With r2SCAN+rVV10, we obtain for Pb5Bi2O8 (P1) a mean atomic volume of 19.2 Å3/atom.
With DFT (PBEsol), we obtain for Ta2VPt (Ama2, #40) a mean atomic volume of 15.8 Å3/atom.
Calculations on NaC4Bi2 (P21/m, #11) with r2SCAN+rVV10 yield a mean atomic volume of 18.9 Å3/atom.
Calculations on KNa2Zn3Sb3 (Cm, #8) with HSEsol yield a mean atomic volume of 28.5 Å3/atom.
With r2SCAN meta-GGA, we obtain for chalcopyrite Ga2AsP a mean atomic volume of 21.4 Å3/atom.
With r2SCAN meta-GGA, we obtain for Cs2AgAuF8 (Fmmm, #69) a mean atomic volume of 21.2 Å3/atom.
With r2SCAN meta-GGA, we obtain for Li2AgLuCl6 (C2) a mean atomic volume of 22.9 Å3/atom.
With r2SCAN meta-GGA, we obtain for Y2Cu2O5 (Pna21, #33) a mean atomic volume of 13.1 Å3/atom. In the lab, Y2Cu2O5 (Pna21) shows a volume of 13.14 Å³/atom (diffraction).